Computed values

- α-Zr: r²SCAN+rVV10 longitudinal velocity of sound 4.83 km/s, v_T 2.52 km/s, θ_D 293 K; vs lab value: longitudinal speed of sound = 4650 m/s (hexagonal, 298 K), transverse speed of sound = 2.22 km/s, Debye temperature = 291 K (low-temperature value)
- monoclinic GaTe [C2/m]: GGA-PBE heat of formation -0.37 eV per atom; vs lab value: formation enthalpy = -78.8 kJ/mol (298 K, calorimetry)
- Pd2ZrSn [Fm-3m]: BEEF-vdW volume per atom 18.5 Å3/atom
- monoclinic Li2ZrO3: optB88-vdW heat of formation -3.00 eV per atom; vs lab value: formation enthalpy = -1760.2 kJ/mol (298.15 K)
- celestine (SrSO4) [Pnma]: HSEsol volume per atom 12.5 Å3/atom; vs lab value: volume = 12.78 Å³/atom (diffraction)
- zinc-blende ZnSe [F-43m]: GGA-PBEsol volume per atom 22.4 Å3/atom; vs lab value: volume = 22.76 Å³/atom (diffraction)
- Nb2SnC MAX phase [P63/mmc]: vdW-DF3-opt2 elastic stiffness coefficient c33 263 GPa, elastic stiffness coefficient c44 106 GPa, elastic stiffness coefficient c66 80.3 GPa
- TbPO4 [I41/amd]: revPBE elastic stiffness coefficient c33 334 GPa, elastic stiffness coefficient c44 63.2 GPa, elastic stiffness coefficient c66 17.1 GPa
- rhombohedral BiI3 [R-3]: optB88-vdW cell length a 7.597 Å, unit-cell parameter c 20.852 Å; vs lab value: a = 7.525, c = 20.72 Å (rhombohedral layered, hexagonal setting, X-ray diffraction)
- NdVO4 [I41/amd]: HSE (remark: the highest polar mode's) Γ-point TO mode frequency 818 cm-1
- rutile CrO2 [P42/mnm]: BLYP longitudinal velocity of sound 8.89 km/s, v_T 4.96 km/s, θ_D 753 K
- MnPd [Pm-3m]: rev-vdW-DF2 volume per atom 14.2 Å3/atom; vs lab value: volume = 15.63 Å³/atom (diffraction)